DFT results

With r2SCAN meta-GGA, we obtain for the (010) surface of Pt4GeSi (space group C2/m) (6.0 Å film) a computed energy gap of 0.00 eV. Calculations on TlInSe2 (space group I4/mcm) with HSE06 hybrid DFT yield a computed energy gap of 0.83 eV. Measurements on it find a band gap of 1.18 eV (300 K, optical absorption edge). Calculations on a two-dimensional crystal of PtS₂ (platinum(IV) sulfide) with DFT (PBE) yield a computed energy gap of 1.78 eV. With HSE06@PBE, we obtain for MgZn3O4 (space group Pm) a computed energy gap of 2.94 eV. Experimentally, MgZn3O4 (alloy, P63mc) has a band gap of 3.83 eV (film, optical absorption). Calculations on MgLa₆In (space group P1) with r2SCAN meta-GGA yield a computed energy gap of 0.00 eV. Calculations on a (111)-oriented surface of Mg₃P₂ (trimagnesium diphosphide) (space group Pn-3m) (d_slab = 3.5 Å) with DFT (PBEsol) yield a computed energy gap of 1.15 eV. Measurements on bulk Mg3P2 (Ia-3) find a band gap of 1.6 eV (approximate value). With HSE06@PBE, we obtain for a (110)-oriented surface of zinc-blende indium(III) phosphide (d_slab = 16.6 Å) a computed energy gap of 1.68 eV. Measurements on bulk InP (sphalerite, F-43m) find a band gap of 1.35 eV (at Γ). Calculations on beta-gallia with GLLB-SC yield a computed energy gap of 4.55 eV. Experimentally, Ga2O3 (C2/m) has a band gap of 4.7 eV (approximate value).